DFT results

1. WO3 [Pm-3m]: WC volume 13.7 Å^3/atom; vs measured: WO3 (P21/c): volume 13.22 Å³/atom (diffraction)
2. β-Ga2O3 [C2/m]: HSE06@PBE calculated band gap 4.01 eV; vs measured: band gap 4.6 eV (β)
3. PbCdTe2 [R-3m]: DFT (LDA) (remark: doubtful) DOS within ~0.2 eV of EF 0.146 states/eV per atom
4. RuCo [R-3m]: DFT-PBE volume 12.5 Å^3/atom
5. Hf3ZrO8 [P1], +1.5% (001) biaxial strain: DFT-PBEsol maximum first-shell Hf–neighbour separation r_max 2.245 angstrom, relative change in the (001) interplanar spacing -1.030 %
6. Ni5Au2 [C2/m], -1% (001) biaxial strain: DFT-PBEsol magnetization M 0.39 μ_B/atom
7. Sr2Tl2NP [Pmmm]: DFT-PBE ΔEf -0.19 eV per atom
8. V2Ti2CN [Pm]: MACE-MPA-0 (machine-learned potential) bulk modulus B 236 GPa
9. In4TeSe2S [P3m1]: PBE+D3(BJ) ΔEf -0.43 eV per atom
10. W2SSe3 [P2/m], +2% biaxial strain in the (001) plane, other dimensions held: PBE+D3(BJ) calculated minimum direct band gap 1.269 eV
11. TiAl [P2/m], +4.5% shear deformation between [001] and [010]: DFT-PBEsol avg. NN distance rNN 2.679 angstrom, shortest Ti–neighbor distance in the first coordination shell 2.720 angstrom, maximum first-shell Ti–neighbour separation r_max 3.276 angstrom
12. CsKGe2Br6 [Pm], -2% uniaxial strain along [100]: DFT-r2SCAN maximum first-shell Ge–neighbour separation r_max 2.500 angstrom, mean ε_trans 0.682 %
13. CuAuO2 [R-3m]: DFT-r2SCAN magnetization M 0.42 μ_B/atom
14. Li2InSn [Fm-3m], pressure: 2 GPa: PET-OMat-S (machine-learned potential) bulk modulus B 42 GPa
15. BiSbTe3, ultrathin sheet, both in-plane lattice constants changed by +1.5%: PBE+D3 CBM depth below vacuum 3.92 eV
16. Si2CGe [Cm], -1% biaxial strain in the (001) plane: rVV10 maximum first-shell Si–neighbour separation r_max 2.505 angstrom, relative change in the (001) interplanar spacing 3.030 %
17. In2GaAlO6 [P-6m2], uniaxial [0001] strain of +2.25%: SevenNet-0+D3(BJ) (machine-learned potential) strain-induced change in total energy 3.418 meV/atom, axial stress under uniaxial loading (tensile positive) 4.309 GPa
18. pyrochlore La2Ti2O7 [Fd-3m], +1% (001) biaxial strain: PET-OMAD-S (machine-learned potential) volume 12.9 Å^3/atom; vs measured: unstrained La2Ti2O7 (P21): volume 12.65 Å³/atom (diffraction)
19. YTaO4 [Cmmm]: DFT-PBEsol orientationally averaged effective hole mass (harmonic average) 2.302 m₀
20. CdHgBe2Te4 [P3m1]: optB88-vdW orientationally averaged effective hole mass (harmonic average) 0.218 m₀
21. ScIn2GaO6 [R3], -0.8% uniaxial strain along [11-20]: DFT-HSE06 calculated band gap 4.26 eV
22. Ru2B3 [P63/mmc], -1% (10-10) biaxial strain: DFT (LDA) volume 9.0 Å^3/atom; vs measured: unstrained Ru2B3 (P63/mmc): volume 9.36 Å³/atom (diffraction)
23. SnGeSi2O8 [Imm2], +1% (010) biaxial strain: DFT-r2SCAN orientationally averaged effective hole mass (harmonic average) 1.359 m₀
24. Al3As2Sb [P3m1], +1.5% (10-10) biaxial strain: PET-OMat-S (machine-learned potential) strain-induced change in total energy 4.361 meV/atom, avg. in-plane stress (+ = tension) 1.783 GPa
25. fluorite-type SiO2: GW (G₀W₀@PBE) calculated band gap 3.34 eV; vs measured: SiO2 (phase not stated): band gap 9.0 eV (indirect)
26. SnSiGe2 [R3m], +0.5% (10-10) biaxial strain: PET-OMat-S (machine-learned potential) strain-induced change in total energy 0.421 meV/atom, avg. in-plane stress (+ = tension) 0.551 GPa
27. KLi2F3 [Immm], at 4.5 GPa: HSE06+D3(BJ) calculated band gap 9.37 eV
28. CaCdAsBr [Pmm2], pressure: 1 GPa: DFT-r2SCAN me* 0.24 m₀
29. ScNbO4 [P-4m2], using the YNbO4 cell parameters: DFT-PBEsol (remark: doubtful) me* 0.59 m₀
30. LiMg2Pt [Fm-3m], +1% (111) biaxial strain: DFT-PBE (remark: without LO-TO splitting) highest phonon wavenumber at q = 0 (without LO–TO splitting) 361 cm^-1
31. Sr2RuNbO6 [P4/mmm], -4.5% (001) biaxial strain: MACE-MPA-0 (machine-learned potential) volume 12.7 Å^3/atom
32. NiSnP2O8 [C2/m]: DFT-PBE (remark: doubtful) me* 3.67 m₀